Calculated properties

HSE06@PBE predicts that Al2 Ga1 P3 [Imm2] has a theoretical Eg of 2.3 eV.
PBEsol predicts that the (110) facet of InSb (indium monoantimonide) (6.9-Å-thick slab) (remark: doubtful: the gap is so narrow that the bands may be crossed or inverted) has a theoretical Eg of 0.1 eV. As measured, bulk InSb (zincblende, F-43m) has a band gap of 0.18 eV (298 K).
HSE06+D3(BJ) gives an atomically thin sheet of 4H-gallium monoselenide (N = 4 layers) a theoretical Eg of 1.9 eV. Measurements on GaSe (P63mc) find a band gap of 3.0 eV (film, 2 layers, 77 K, scanning tunnelling spectroscopy).
LDA gives an atomically thin sheet of monoclinic gallium monotelluride [C2/m] (N = 2 layers) a theoretical Eg of 1.2 eV. Measurements on GaTe (C2/m) find a band gap of 1.67 eV (nanostructure, 4 layers, room-temperature photoluminescence peak).
PBEsol predicts that the (001) surface of theta-Al2O3 [C2/m] (16.4 Å film) has a theoretical Eg of 2.8 eV. In the lab, bulk Al2O3 (θ, C2/m) shows a band gap of 7.4 eV.
HSEsol predicts that a (100)-oriented ordered Si0.5Ge0.5 surface [Pmma] (film thickness: 3.9 Å, termination: H) has a theoretical Eg of 2.9 eV. Experiment gives Si0.5Ge0.5 (alloy, amorphous) an optical gap of 1.45 eV (film, hydrogenated a-Si,Ge:H, about 50 at.% Ge, glow discharge, Tauc plot).
HSE03 predicts that GaN (gallium mononitride) has a theoretical Eg of 3.0 eV. In the lab, it shows a band gap of 3.3 eV (wurtzite).
PBE0@PBE predicts that an atomically thin sheet of ordered InTe0.5S0.5 has a theoretical Eg of 2.7 eV.
r²SCAN gives a (101)-oriented tetragonal germanium(IV) oxide surface (4.8-Å-thick slab) a theoretical Eg of 4.0 eV. When bulk GeO2 (rutile, P42/mnm) is measured, the band gap is 4.68 eV.
PBEsol gives the (001) facet of ZnSnO3 (zinc tin trioxide) [C2/m] (11.8-Å-thick slab) a theoretical Eg of 1.6 eV. When ZnSnO3 (phase not stated) is measured, the band gap is 3.5 eV (1e+20 carriers per cm³).
GLLB-SC predicts that a slab model of the (110) surface of CdS (cadmium monosulfide) (roughly 15 Å in thickness, outermost S sites occupied by Se) has a theoretical Eg of 2.4 eV.
vdW-DF-C09 gives Hf2ZrC3 [C2/m] a theoretical Eg of 0.0 eV.
r2SCAN+rVV10 predicts that a (11-20)-oriented Cd1 Pb1 S1 Se1 surface [R3m] (4.2-Å-thick slab) has a theoretical Eg of 2.0 eV.
B3LYP predicts that Hf1 O9 Pb3 Sn1 Zr1 [Cm] has a theoretical Eg of 4.6 eV.
HSE06@PBE predicts that a slab model of the (10-10) surface of ZnO (zinc monoxide) (roughly 11 Å in thickness, outermost Zn sites occupied by Cd) has a theoretical Eg of 2.0 eV.
r²SCAN predicts that a (111)-oriented ordered Mg0.75Cd0.25 surface [Pm-3m] (10.0-Å-thick slab) has a theoretical Eg of 0.0 eV.